Simulation summary

ordered CaTe0.5S0.5 in R-3m, no. 166 by r2SCAN meta-GGA -> calculated E_g (direct) 2.65 eV
B-Ta2O5 in C2/c by r2SCAN meta-GGA -> calculated E_g (direct) 3.85 eV; vs experiment: Ta2O5 (Amm2): band gap 4.0 eV (powder, diffuse reflectance)
CaHBr in P4/nmm, no. 129 by HSE06 hybrid DFT -> calculated E_g (direct) 5.20 eV
SnAgF7 in P-1, no. 2 by HSE06 hybrid DFT -> calculated E_g (direct) 3.06 eV
Hg2PCl2 in C2/m by r2SCAN meta-GGA -> calculated E_g (direct) 2.28 eV
GaSrGeH in P3m1, no. 156 by r2SCAN+rVV10 -> calculated E_g (direct) 0.99 eV
antiperovskite Li3OCl by HSE06 hybrid DFT -> calculated E_g (direct) 6.42 eV
tetragonal LiBO2 by HSE06 hybrid DFT -> calculated E_g (direct) 9.29 eV; vs experiment: LiBO2 (P21/c): optical gap 7.56 eV (vacuum-UV transmission cutoff)
CuGaCl4 in C2221 by HSE06 hybrid DFT -> calculated E_g (direct) 3.77 eV
AlF3 in P6/mmm, no. 191 by HSE06 hybrid DFT -> calculated E_g (direct) 10.95 eV; vs experiment: AlF3 (R-3c): band gap 11.0 eV (approximate value)
HfCdO3 in R3c, no. 161 by HSE06 hybrid DFT -> calculated E_g (direct) 4.05 eV
GaAlO3 in Pna21 by HSE06 hybrid DFT -> calculated E_g (direct) 5.44 eV; vs experiment: GaAlO3 (alloy, R-3c): band gap 6.45 eV (film, XPS energy-loss onset)
HP-Bi2O3 by HSE06 hybrid DFT -> calculated E_g (direct) 2.63 eV; vs experiment: Bi2O3 (β, tetragonal, P-421c): band gap 2.58 eV
AlCsSiO4 in F-43m, no. 216 by HSE06 hybrid DFT -> calculated E_g (direct) 6.54 eV
ZnIn2Se4 in I-4 by HSE06 hybrid DFT -> calculated E_g (direct) 1.95 eV; vs experiment: smallest direct gap 1.82 eV (thiogallate, 300 K, optical)
ZnAg2I4 in I-4, no. 82 by HSE06 hybrid DFT -> calculated E_g (direct) 3.16 eV